Within HSE, RbSbO2 in C2/c, No. 15 is found to have a mean atomic volume of 21.8 Å³/atom.
When Be2SiO4 (R-3) is measured, the band gap is 8.5 eV (single crystal, 300 K, estimate from VUV reflection and luminescence excitation spectra). beryllium silicate in Pnnm, No. 58 was studied in HSE, where its calculated bandgap energy equals 7.84 eV.
Within r2SCAN+D4, Ga3SiCl6 in R3, No. 146 is found to have a density of 2.61 g cm⁻³.
LiLa2VO6 in R-3 was studied in r²SCAN, where its density equals 6.20 g cm⁻³, its energy relative to competing phases equals 57 meV/atom and its E_coh per atom equals 6.31 eV per atom.
Within GW (G0W0 from HSE06), SrOsF8 in P-42m (start: HSE06) is found to have a calculated bandgap energy of 4.25 eV.
LaTiSbO6 in C2 was studied in r²SCAN, where its mean atomic volume equals 13.4 Å³/atom.
Ba2IF3 in P-3m1 was studied in r2SCAN+rVV10, where its formation enthalpy equals -3.72 eV per atom.
cubic double perovskite TaScBa2O6 was studied in r²SCAN, where its energy required to liberate one O2 molecule equals 11.16 eV per molecule and its mass loss as O2 in the first decomposition step equals 10.1 %.
RhGa3 in Cmcm was studied in GGA-PBE, where its density equals 8.03 g cm⁻³, its energy relative to competing phases equals -20 meV/atom, its E_coh per atom equals 3.84 eV per atom and its N(EF) equals 0.33 per eV per atom.
Mg4AsPN6 in Cm was studied in r²SCAN, where its formation enthalpy equals -0.88 eV per atom.
LiBeAs (lithium beryllium arsenide) in F-43m, No. 216 was studied in r2SCAN+rVV10, where its elastic shear modulus equals 54 GPa and its elastic modulus equals 130 GPa.
EuZrB2O6 in P63/m, No. 176 was studied in r²SCAN, where its formation enthalpy equals -3.13 eV per atom.
Within GGA-PBE, D03 Fe3Ga in Fm-3m is found to have a density of 8.25 g cm⁻³, an energy relative to competing phases of 39 meV/atom, an E_coh per atom of 4.43 eV per atom and a N(EF) of 0.86 per eV per atom.
PtSeS in P3m1, No. 156 was studied in HSE, where its calculated minimum vertical gap between the valence and conduction bands equals 1.16 eV.
Experimentally, FeCo (phase not stated) has a density of 8031 kg/m³. Within GGA-PBE, FeCo in P63/mmc is found to have a density of 8.39 g cm⁻³, an energy relative to competing phases of 155 meV/atom, an E_coh per atom of 4.88 eV per atom and a N(EF) of 1.38 per eV per atom.
intermetallic Mg7Pd in C2/m, No. 12 was studied in r²SCAN, where its mean atomic volume equals 20.3 Å³/atom.
Within r²SCAN, K2TcO3 (potassium technetium oxide) in C2/m, No. 12 is found to have a formation enthalpy of -1.64 eV per atom.
In experiments on BaThO3 (Pm-3m), the volume is 17.98 Å³/atom (diffraction). barium thorate in Imma, No. 74 was studied in r2SCAN+rVV10, where its mean atomic volume equals 18.1 Å³/atom.
Measurements on MnO2 (pyrolusite, P42/mnm) find a bulk modulus of 260 GPa (isothermal). manganese dioxide in Cmmm, No. 65 was studied in r2SCAN+U, where its incompressibility equals 211 GPa.
Pb3Pa2O8 (lead protactinium oxide) in I4/mmm, No. 139 (gap: HSE06, wavelength: 589, thickness: 500) was studied in PBE with spin-orbit coupling, by independent particles and with the shift to HSE06's gap, at 589 nm, where its real part of the refractive index at 589 nm including spin-orbit effects (provided the direct gap exceeds the photon energy) equals 2.63 and its SOC-included birefringence at 589 nm (if the photon energy is less than the direct gap) equals 0.098.
Si4HBr in P2/m, No. 10 was studied in r2SCAN+D4, where its density equals 2.44 g cm⁻³.
Within the learned potential PET-OMATPES, at its own relaxed structure and not DFT's, CsV3Bi4Sb (cesium vanadium bismuth antimonide) in P6/mmm, No. 191 is found to have a MLIP equilibrium volume V0 of 30.52 Å³/atom, a ΔEf (MLIP-only relaxation) of -0.217 eV per atom and an energy above hull (E_hull) from relaxation with only a machine learning interatomic potential of 35 meV/atom.
Within r²SCAN, Ti4Al3C2 (titanium aluminum carbide) in P3m1, No. 156 (remark: the magnetic order is undecided) is found to have a maximum local magnetic moment of 0.28 Bohr magnetons, a saturation magnetisation μ_0M_s of 0.04 T, an absolute value of the spin polarization at EF of 24 % and a magnetic energy difference ΔE = E_other − EFM (lowest-energy other order) of 1 meV per magnetic atom.
Measurements on V3O5 (P2/c) find an ordered moment of 1.05 μB (for V, 1.5 K, neutron powder diffraction). Within r2SCAN+U, trivanadium pentoxide in Cmc21, No. 36 is found to have a maximum local magnetic moment of 1.43 Bohr magnetons, a saturation magnetisation μ_0M_s of 0.65 T and a magnetic energy difference ΔE = E_other − EFM (lowest-energy other order) of 9 meV per magnetic atom.
Within r²SCAN, TiIrPt2 in P4/mmm is found to have an elastic shear modulus of 149.3 GPa and an elastic modulus of 381 GPa.
Within r²SCAN, intermetallic FeNi in P4/nmm, No. 129 is found to have a formation enthalpy of -0.03 eV per atom.
Measurements on AlH3 (R-3c) find a density of 1.477 g/cm³ (α) and a cohesive energy of 2.67 eV per atom. alpha-alane (aluminum hydride) was studied in r²SCAN, where its density equals 1.49 g cm⁻³, its energy relative to competing phases equals -50 meV/atom and its E_coh per atom equals 2.72 eV per atom.
Within r²SCAN, Ca3Ni2Cu2Si4 (calcium nickel copper silicide) in Immm, No. 71 is found to have a density of 4.10 g cm⁻³, an E_coh per atom of 4.36 eV per atom and a N(EF) of 0.46 per eV per atom.
Within r2SCAN+U, double perovskite OsCrCa2O6 is found to have a density of 6.23 g cm⁻³.
Pb2ThO4 (lead thorium oxide) in P4/nmm, No. 129 was studied in r2SCAN+rVV10, where its min ω_opt(Γ) equals 28 cm⁻¹ and its frequency of the highest optical mode at the Γ point (LO–TO splitting included) equals 581 cm⁻¹.
Within r²SCAN, K3Cu3AuF12 (potassium copper gold fluoride) in C2/c, No. 15 is found to have a calculated minimum vertical gap between the valence and conduction bands of 0.25 eV.
Ti4CuP3 (titanium copper phosphide) in P-31m, No. 162 was studied in GGA-PBEsol, where its net spin moment equals 0.00 μB per atom.